Q: What does SevenNet-l3i5 (machine-learned potential) give for MgZnO2 (R-3m)?
A: The θ_D^el is 558.7 K.

Q: What does GGA-PBE give for AlSi2TaO8 (I-4m2) (remark: doubtful: it includes the strain energy of another functional's geometry)?
A: The ΔE_f is -2.6 eV/atom.

Task: estimate the GGA-PBE result for HfSnS3O (Cm) (under uniaxial strain of +1.2% in the [010] direction).
Answer: calculated smallest valence-to-conduction band gap at the same k-point 0.436 eV

Q: What does HSE06@PBE give for trigonal Se (under uniaxial strain of -2% in the [0001] direction)?
A: The calculated smallest valence-to-conduction band gap at the same k-point is 1.332 eV.
In experiments on unstrained Se (P3221), the smallest direct gap is 1.95 eV (at an unstated temperature).

Q: What does GGA-PBEsol give for Ta3Nb2VN6 (P-6) (+0.5% uniaxial strain along [0001])?
A: The volume per atom is 11 Å3/atom.

Task: estimate the GGA-PBEsol result for CuPt-ordered In2AsSb (R3m) (-1.5% biaxial strain in the (10-10) plane).
Answer: out-of-plane strain normal to (10-10) 1.241 %

Task: estimate the GGA-PBEsol result for an ultrathin sheet of WMoS3Se (+0.8% in-plane uniaxial strain perpendicular to the shortest lattice vector).
Answer: CBM effective mass 0.42 mₑ

Q: What does Stillinger-Weber (force field) give for Cd4SSeTe2 (R3m)?
A: The VRH shear modulus G is 25.10 GPa, the Hill-averaged Young's modulus is 64.15 GPa, the elastic stiffness coefficient c11 is 81.96 GPa, the elastic stiffness coefficient c12 is 31.10 GPa, the elastic stiffness coefficient c13 is 29.34 GPa and the elastic stiffness coefficient c33 is 90.27 GPa.

Q: What does optB88-vdW give for Ni2Zn2SbAs (P4mm)?
A: The volume per atom is 15 Å3/atom.

Task: estimate the PET-OMAD-S (machine-learned potential) result for BaTi2SnS6 (P4/mmm) (remark: without LO-TO splitting).
Answer: ω_max(Γ) 404 1/cm

Q: What does LDA+SOC give for HfTe2 (P-3m1) (under uniaxial strain of -4.5% in the [1-100] direction)?
A: The mean density of states in a window of roughly ±0.2 eV centred on E_F is 0.352 states/eV per atom and the average Fermi velocity is 5.232 10⁵ m/s.

Task: estimate the GGA-PBEsol result for VWO5 (I4mm) (with the lattice vectors of HfWO5).
Answer: calculated bandgap 0.0 eV

Q: What does r²SCAN give for Ta2W2CN3 (Imm2) (under uniaxial strain of +1.2% in the [100] direction)?
A: The mean density of states in a window of roughly ±0.2 eV centred on E_F is 0.240 states/eV per atom, the E_strain is 2.881 meV/atom and the stress along the uniaxial loading direction (positive for tension) is 7.284 GPa.

Q: What does GGA-PBEsol give for Cd4HgTe5 (R3m)?
A: The ΔE_f is -0.3 eV/atom.

Q: What does GGA-PBE give for spinel CdIn2O4 (Fd-3m) (under biaxial strain of +2.25% in the (110) plane, other dimensions fixed)?
A: The CBM effective mass is 0.14 mₑ.

Q: What does PET-MAD-S 1.6 (machine-learned potential) give for SnSi4Ge5 (I-4)?
A: The ΔE_f is 0.0 eV/atom.